First-principles data

Co2PtNi2, film with its surfaces parallel to the (001) planes, t_film ≈ 8 Å, surface ∥ parent {110}_tet, Pd replacing the outermost Co by OFR2 -> theoretical energy band gap 0.00 eV
cubic Zn6SnO8 in Fm-3m, no. 225 by HSEsol -> theoretical energy band gap 2.70 eV
MnAu2Ga in Fm-3m by GGA-PBEsol -> theoretical energy band gap 0.00 eV
monoclinic CuAu2Te4 in C2/m, no. 12 by r²SCAN -> theoretical energy band gap 0.00 eV
rhombohedral LaYP2 in R-3m, no. 166 by HSE -> theoretical energy band gap 0.00 eV
Fr2TaOCl5 in I4mm by r²SCAN -> theoretical energy band gap 3.17 eV
(11-20)-oriented rhombohedral IrO3 surface in R-3c, no. 167, thickness t = 7.2 Å by r²SCAN -> theoretical energy band gap 0.00 eV
Mg5Rh6Bi, film with its surfaces parallel to the (010) planes, thickness ≈ 13 Å, indexed as {110} in the underlying cubic cell by GGA-PBEsol -> theoretical energy band gap 0.00 eV
PtFe5 in P-1 by GGA-PBEsol -> theoretical energy band gap 0.00 eV
tetragonal Co3Pt4Cu in P4/mmm, no. 123 by r²SCAN -> theoretical energy band gap 0.00 eV
(10-10)-oriented hexagonal ordered Sn0.5Ge0.5 surface in P63mc, no. 186, H-passivated thin film, t = 7.5 Å by HSE -> theoretical energy band gap 1.32 eV
tetragonal Cs2Rb2Na4Se3S in I4mm, no. 107 by GGA-PBEsol -> theoretical energy band gap 2.04 eV
KBaHgBi in F-43m by HSE (remark: doubtful: the k-points may have missed a band edge, or a crossing of bands) -> theoretical energy band gap 1.23 eV
orthorhombic ordered In4.5Ga0.5Pb in Pmmm, no. 47 by r²SCAN -> theoretical energy band gap 0.00 eV
Ga4NP2As in P3m1, (11-20) surface, 5.6 Å film by r²SCAN+D3(BJ)+SOC -> theoretical energy band gap 1.27 eV
tetragonal ZrTe in P4/nmm, no. 129, 2D form, 2L by sX-LDA -> theoretical energy band gap 0.00 eV
tetragonal Cs2InCrI2Cl4 in I4/mmm, no. 139 by HISS -> theoretical energy band gap 1.71 eV
(110)-oriented tetragonal TiNi2Cu surface in P4/mmm, no. 123, thickness t = 8.6 Å by GGA-PBEsol -> theoretical energy band gap 0.00 eV
(11-20)-oriented trigonal ordered Sc0.5Al0.5N surface in P3m1, no. 156, thickness t = 8.3 Å by HSE12 -> theoretical energy band gap 3.61 eV
TeS2 in C2, sheet, 1 layer by TASK -> theoretical energy band gap 2.60 eV
(100)-oriented monoclinic MgBiS2Br surface in C2/m, no. 12, thickness t = 12.6 Å by HSE -> theoretical energy band gap 2.09 eV
Au2GaTe3 in Cc, (010) surface, 19.7 Å film by HSE -> theoretical energy band gap 0.00 eV
(110)-oriented cubic TiVWMn surface in F-43m, no. 216, thickness t = 6.4 Å by HSE -> theoretical energy band gap 0.00 eV
monoclinic GaAlSbAs in Cm, no. 8 by B1WC -> theoretical energy band gap 1.11 eV
MnGe4Se5, (100) film, about 9 Å thick, with Sn for the outermost Ge by HSE -> theoretical energy band gap 1.11 eV
tetragonal HoMn2Si2 in I4/mmm, no. 139 by SCAN+rVV10 -> theoretical energy band gap 0.00 eV
(110)-oriented tetragonal Fe3Co3Ni surface in I4mm, no. 107, thickness t = 3.5 Å by PBEsol+DMFT -> theoretical energy band gap 0.00 eV
(010)-oriented orthorhombic Sr2GeO4 surface in Fddd, no. 70, thickness t = 10.4 Å by HISS -> theoretical energy band gap 4.98 eV
CaYCuTe3 in P21/m by LDA -> theoretical energy band gap 0.37 eV
(10-10)-oriented trigonal SrMgAu2Ga2 surface in P-3m1, no. 164, thickness t = 7.7 Å by r²SCAN -> theoretical energy band gap 0.00 eV
Lu2O3 in R-3c, (0001) surface, 7.4 Å film by r²SCAN -> theoretical energy band gap 2.67 eV; vs measured: bulk Lu2O3 (Ia-3): band gap 5.79 eV (optical spectra)
monoclinic Ga4AlN3P2 in C2, no. 5 by GW (G₀W₀@PBEsol) -> theoretical energy band gap 2.35 eV